Simulation summary

1. Au1 Ba1 Mg2 Zn1 in I4mm, V<sub>Mg</sub> (q = 0), simulation box of 25 atoms: DFT-r2SCAN mean outward shift of the defect site's first shell of neighbours 0.073 Å, largest shift of a host atom 0.165 Å
2. Hg1 S3 Zn2, film, in (11-20) orientation,, thickness t ≈ 8 Å (ordered-cell indices), Se substitution at the outermost S sites: DFT-HSE06 electron affinity 3.8 eV
3. Ga1 In3 N6 Sc2 in Pm, V<sub>Sc</sub> (q = 0) (site 1 of 2), simulation box of 24 atoms: DFT-PBEsol (remark: doubtful: the moment doesn't fit the electron count, so bands are partly filled on this k-mesh) net spin moment of the cell 1.901 μB, largest spin moment on one atom 0.332 μB
4. Sc3 Y4 in I4/mmm, (101) slab, 10.2 Å thick film: DFT-r2SCAN (remark: doubtful: it includes the strain energy of another functional's geometry) surface energy 1.1 J/m²
5. Fe8Ga in I4/mmm, neutral Fe vacancy (8-fold site), 27-atom cell, Ga-rich: DFT-r2SCAN formation energy 2.0 eV
6. Li35CoO36 in R-3m: DFT-r2SCAN largest spin moment on one atom 1.919 μB
7. Ba2 Sn1 Te3 in C2/c, (001) slab, 18.1 Å thick film: DFT-HSE06 surface energy 0.3 J/m²
8. Ir3 Sn4 in R-3m, (10-11) slab, 3.6 Å thick film: rev-vdW-DF2 (remark: doubtful: it includes the strain energy of another functional's geometry) surface energy 1.1 J/m²
9. Ag2CdSiS4 in Pmn21, O substituting for S (site 1 of 3), 1 in 16: DFT-r2SCAN lattice constant a 7.604 Å, lattice constant b 6.978 Å, lattice constant c 6.541 Å, mean distance from the doped site to its nearest neighbour 1.623 Å, change in volume per atom -2.504 %
10. Cu2V2O7 in Fdd2: DFT-r2SCAN (remark: not the ground state) volume 13 Å³ per atom [experiment: volume 12.67 Å³/atom (diffraction)]
11. S2 Se2 Ta1 W1 in P3m1, In<sub>W</sub>, 1-in-4 replacement: MS0 density of states within about 0.4 eV of the Fermi level 0.529 states/eV per atom
12. Au2 Ni4 Sn7, film, in (001) orientation,, thickness t ≈ 8 Å (ordered-cell indices), Si substitution at the outermost Sn sites: DFT-HSE06 theoretical band gap 0.0 eV